First-principles data

When Hf₂MnCo₃ in R-3m, #166 (-0.5% (0001) biaxial strain) is calculated with LDA, the V/N is 12.7 A^3/atom.
We ran PBEsol on potassium cyanide (KCN) in Cc, #9 and found that its V/N is 22.1 A^3/atom.
We ran PBEsol+D3(BJ) on BaCaBi in P4/nmm, #129 and found that its V/N is 35.3 A^3/atom.
When BaGa₂P₂O₇ in R32, #155 is calculated with SevenNet-l3i5 (machine-learned potential) (remark: doubtful: the cell's symmetry or starting geometry may have kept it from a lower structure), the V/N is 17.7 A^3/atom.
When Ti2TaC in P63/mmc (at 10 GPa) is calculated with r2SCAN, the V/N is 13.6 A^3/atom.
We ran PBEsol on Ag₈Zr in I4/mmm, #139 and found that its V/N is 17.2 A^3/atom.
We ran r2SCAN-L on K₂NbRuO₆ in Fm-3m, #225 and found that its V/N is 12.3 A^3/atom.
We ran rVV10 on ordered FeI₂.₅Br₀.₅ in Cm, #8 (remark: doubtful: the run may have ended in a false, metastable or unconverged electronic or spin state) and found that its V/N is 31.3 A^3/atom.
We ran PBE0 on SrCa₂As₂ in P-3m1, #164 and found that its V/N is 30.7 A^3/atom.
When SrAuIn in Pnma (+1.5% biaxial strain in the (001) plane) is calculated with HSE06, the V/N is 26.9 A^3/atom.
When Mn₂Fe₃Co₅ in P4/mmm, #123 is calculated with PBEsol, the V/N is 10.2 A^3/atom.
We ran AM05 on LaAlSe₂ in Cm, #8 (under an applied pressure of 3 GPa) and found that its V/N is 23.0 A^3/atom.
We ran r2SCAN+rVV10 on ordered Sn₂.₅Si₀.₅C₂ in R3m, #160 and found that its V/N is 17.1 A^3/atom.
When Mg2V2O7 in P-1 (+0.5% uniaxial strain along [010]) is calculated with r2SCAN+rVV10, the V/N is 11.9 A^3/atom. Measurements on unstrained Mg2V2O7 (P-1) find a volume of 12.13 Å³/atom (diffraction).
When Zn₂In₂GaGe in P1, #1 (-0.8% (001) biaxial strain) is calculated with r2SCAN, the V/N is 19.7 A^3/atom.
When C₄Cl₃CoO₄Ge in R3, #146 is calculated with PET-OMAD-S+D3(BJ) (machine-learned potential), the V/N is 18.8 A^3/atom.
When ZrIr₆Al in P4/mmm, #123 (uniaxial strain ∥ [001]: -1%) is calculated with HSE06, the V/N is 14.6 A^3/atom.
When TaTi₅Pt₂ in P-4m2, #115 is calculated with PBEsol, the V/N is 15.7 A^3/atom.
When InAl₂C in R-3m, #166 is calculated with MACE-MPA-0 (machine-learned potential), the V/N is 16.2 A^3/atom.
We ran rev-vdW-DF2 on ruthenium tetroxide (RuO₄) in C2/c, #15 and found that its V/N is 15.3 A^3/atom.
When AgBiS2 in P4mm is calculated with HSEsol, the V/N is 22.4 A^3/atom. Measurements on AgBiS2 (P-3m1) find a volume of 22.79 Å³/atom (diffraction).
We ran SevenNet-0 (machine-learned potential) on BaAu₂SnSeO₃ in P1, #1 and found that its V/N is 22.2 A^3/atom.
We ran PBEsol on ordered AgZnAl₀.₅Ga₀.₅Se₃ in P1, #1 (uniaxial strain ∥ [010]: -1.5%) and found that its V/N is 23.5 A^3/atom.
We ran LDA on cesium nitrite (CsNO₂) in P3₁21, #152 and found that its V/N is 17.7 A^3/atom.